MoN (P3m1, #156), As(N), sublattice concentration 1/18 by HSE06 -> near-Fermi-level density of states (DOS, window half-width ≈ 0.4 eV) 0.383 states/eV per atom
Mn2Co4Au2N (I4/mmm) by PBEsol+DMFT -> max. long-lived d moment (PM state) 3.292 μ_B, largest unscreened (instantaneous) d-shell local moment 3.517 μ_B
SnInAg5 (C2/c, #15), neutral V(In), 28-atom cell, μi = μi(pure element) by MACE-MPA-0 (machine-learned potential) -> energy of formation 0.8 eV
CuSrSeF (P4/nmm, #129) by HSE06 -> calculated largest energy gap near the Fermi level 2.426 eV, calculated energy gap between occupied and unoccupied states 2.426 eV; vs experiment: CuSrSeF (P4/nmm): band gap 2.8 eV (film, UV-vis-NIR optical transmission)
MnTa(110) (Pm-3m, #221), t_film = 12.8 Å by optB88-vdW -> electron work function 4.4 eV
ordered Sr0.5Ca0.5TiN2 (P4mm, #99), neutral Sr(i), 32-atom cell, μi = μi(pure element) by PBEsol -> energy of formation 3.7 eV
AlGaBaTe4(100) (P4/nbm, #125), t_film = 8.4 Å by PBEsol -> ionization energy 5.4 eV
ordered SrMg0.25Zn0.75 (Pmm2, #25), neutral Mg(Sr) (next to 7 Zn), 32-atom simulation cell by optPBE-vdW -> near-Fermi-level density of states (DOS, window half-width ≈ 0.4 eV) 0.880 states/eV per atom
anticotunnite Li2O by LDA -> calculated band gap 5.8 eV; vs experiment: Li2O (Fm-3m): band gap 8.0 eV (single crystal)
AlZn3Ag4Ca2 (C222, #21), Ga(Zn) (8-fold site), sublattice concentration 1/9 by r2SCAN (remark: doubtful) -> near-Fermi-level density of states (DOS, window half-width ≈ 0.4 eV) 0.384 states/eV per atom
ordered VMoS2Te0.5Se1.5 (Pm, #6) by rev-vdW-DF2 -> density 5.614 g cm⁻³, mean nearest-neighbour distance 2.442 Å, lattice constant a 5.657 Å, unit cell dimension b 3.271 Å, unit cell dimension c 12.71 Å, conventional unit-cell parameter β 98.48 degrees
HfTaSi, (001) film, about 7 Å thick (on the ordered crystal's own axes), with Ti for the outermost Hf by HSE06 -> electron work function 3.8 eV
ordered PtS0.5SeTe0.5 (P21, #4) by r2SCAN-L (remark: doubtful: it includes the strain energy of another functional's geometry) -> heat of formation -0.3 eV atom⁻¹
PdBaGe(001) (P213, #198), t_film = 10.1 Å by HISS (remark: doubtful: it includes the strain energy of another functional's geometry) -> surface formation energy 0.9 J/m^2
AuMgBa (P-62m, #189) by r2SCAN -> V/N 30 Å³ per atom
BiPdTi6 (Pm-3, #200) by r2SCAN -> lattice constant a 5.162 Å
PtMo2Ti3 (P4/mmm, #123), neutral H(i), 24-atom cell, μi = μi(pure element) by SevenNet-0 (machine-learned potential) -> energy of formation -0.4 eV
Cu7Ag(100) (I4/mmm, #139), t_film = 5.5 Å by PBEsol -> surface formation energy 1.7 J/m^2
La4SbSe2S (Imma, #74) by WC -> near-Fermi-level density of states (DOS, window half-width ≈ 0.4 eV) 0.541 states/eV per atom
Ga3IrSc3 (C2/m, #12) by r2SCAN -> lattice constant a 10.14 Å, unit cell dimension b 3.995 Å, unit cell dimension c 13.69 Å
Al5PdY3 (P31m, #157) by r2SCAN -> near-Fermi-level density of states (DOS, window half-width ≈ 0.4 eV) 0.307 states/eV per atom
Hg3Zn4S7 (I-4m2), Te substituting for S (site 2 of 4), 1 in 14 by LDA (remark: doubtful: it includes the strain energy of another functional's geometry) -> substitutional energy 1.0 eV
Al2Ru3Mo(110) (P4/mmm, #123), t_film = 4.2 Å by HSE06 -> calculated band gap 0.0 eV
In3Ga5P4As4 (Cm) by GFN1-xTB (tight binding) -> V/N 24 Å³ per atom